Calculated properties

## K2SeO3 (P-3m1)
OFR2 results
V/N: 18.8 Å3/atom

## TiSiC<sub>2</sub> (No. 115), at 1.5 GPa
PET-OMat-S (machine-learned potential) results
V/N: 11.9 Å3/atom

## Sc3Ni2Hg (P4/mmm)
rMS-RPBEl results
V/N: 17.8 Å3/atom

## TiRu<sub>3</sub> (No. 221)
TM results
V/N: 14.0 Å3/atom

## 1T-HfSe2 (P-3m1), -2% uniaxial strain along [0001]
PET-OMat-S+D3(BJ) (machine-learned potential) results
V/N: 23.9 Å3/atom

## Sn2CP4 (Aea2)
GGA-PBEsol results
V/N: 23.7 Å3/atom

## BaMg<sub>2</sub>AgGa (No. 107)
r²SCAN results
V/N: 26.3 Å3/atom

## CaRh<sub>2</sub>TlPb (No. 107), at 5 GPa
HSE12s results
V/N: 21.6 Å3/atom

## BaSb<sub>2</sub>O<sub>6</sub> (barium metaantimonate) (No. 12)
HSE results
V/N: 16.1 Å3/atom
lab value: BaSb2O6 (P-31m): volume = 15.59 Å³/atom (294 K, diffraction)

## Al<sub>5</sub>PBi<sub>2</sub>Sb<sub>2</sub> (No. 160)
MACE-MPA-0 (machine-learned potential) results
V/N: 29.0 Å3/atom

## CoMn (No. 166)
MEAM (force field) results
V/N: 11.6 Å3/atom

## InBiTa<sub>2</sub>O<sub>8</sub> (No. 2), +0.8% biaxial strain in the (001) plane
r²SCAN results
V/N: 12.9 Å3/atom

## V2CuC (R-3m)
GGA-PBEsol results
V/N: 11.1 Å3/atom

## Ga<sub>2</sub>CS (No. 122), -1.2% biaxial strain in the (100) plane
LDA results
V/N: 15.5 Å3/atom

## ScV<sub>2</sub>N<sub>3</sub> (No. 71)
GGA-PBEsol results
V/N: 9.2 Å3/atom

## InGaN2 (R3m)
PET-OMat-S (machine-learned potential) results
V/N: 13.9 Å3/atom